At the HSE06 level, Ti3Ru2 (P4/mmm) shows a density of states N(E) averaged over approximately E_F ± 0.2 eV of 0.388 states/eV per atom.

At the BEEF-vdW level, the (100) surface of Sc2Pt2In (P4/mbm) (11.3 Å film) (remark: doubtful) shows a density of states N(E) averaged over approximately E_F ± 0.2 eV of 0.559 states/eV per atom.

Experiment gives NpRu2Si2 (I4/mmm) an ordered moment of 1.5 μB (for Np). According to PBEsol+SOC, NpRu2Si2 (I4/mmm) has a density of states N(E) averaged over approximately E_F ± 0.2 eV of 1.537 states/eV per atom, a largest single-site spin moment (m_max) of 2.898 μ_B and a highest atom-resolved orbital moment m_L in absolute value of 3.363 μ_B.

According to r2SCAN, a (110) slab of Ba2SrCa intermetallic (F-43m) (6.6 Å thick layer) (remark: doubtful) has a density of states N(E) averaged over approximately E_F ± 0.2 eV of 1.388 states/eV per atom.

At the HSE12 level, the (0001) surface of Au2Cu3 (R-3m) (7.1 Å film) (remark: doubtful) shows a density of states N(E) averaged over approximately E_F ± 0.2 eV of 0.143 states/eV per atom.

At the r2SCAN+D3(BJ)-ATM+SOC level, a sheet of Mo2ReS5Te (Cm) (1 layer) shows a density of states N(E) averaged over approximately E_F ± 0.2 eV of 0.426 states/eV per atom.

According to WC, the tantalum nickel boride TaNiB (Cmcm) has a density of states N(E) averaged over approximately E_F ± 0.2 eV of 0.341 states/eV per atom.

At the HSE12s level, the titanium indium tin carbide Ti4InSnC2 (P-6m2) shows a density of states N(E) averaged over approximately E_F ± 0.2 eV of 0.303 states/eV per atom.

According to LDA, a (100) slab of GaIn3As2Sb2 (C2/m) (13.4 Å thick layer) has a density of states N(E) averaged over approximately E_F ± 0.2 eV of 0.344 states/eV per atom.

At the r2SCAN+D3(BJ) level, a (110) slab of ScAgCuIn intermetallic (F-43m) (11.5 Å thick layer) shows a density of states N(E) averaged over approximately E_F ± 0.2 eV of 0.505 states/eV per atom.

At the HSE06 level, a (100) slab of Rh2Pd intermetallic (I4/mmm) (5.4 Å thick layer) shows a density of states N(E) averaged over approximately E_F ± 0.2 eV of 1.225 states/eV per atom.

At the BEEF-vdW level, a (10-11)-oriented film of Mo2O3 (molybdenum(III) oxide) (roughly 10 Å in thickness, outermost O sites occupied by S) shows a density of states N(E) averaged over approximately E_F ± 0.2 eV of 0.351 states/eV per atom.

At the HSE12+SOC level, CaLa2Ir intermetallic (R-3m) shows a density of states N(E) averaged over approximately E_F ± 0.2 eV of 0.786 states/eV per atom and a Fermi-surface average of v_F of 3.974 10⁵ m/s.

At the HISS level, a (11-20) slab of tantalum gallium aluminum carbide Ta4GaAlC2 (P-6m2) (7.7 Å thick layer) shows a density of states N(E) averaged over approximately E_F ± 0.2 eV of 0.417 states/eV per atom.

According to r2SCAN, a (11-20) slab of La2Ag2SiSn (P3m1) (9.3 Å thick layer) (remark: doubtful) has a density of states N(E) averaged over approximately E_F ± 0.2 eV of 0.347 states/eV per atom.

At the r2SCAN level, the (001) surface of Ni5Cu6 (C2/m) (10.7 Å film) shows a density of states N(E) averaged over approximately E_F ± 0.2 eV of 1.063 states/eV per atom.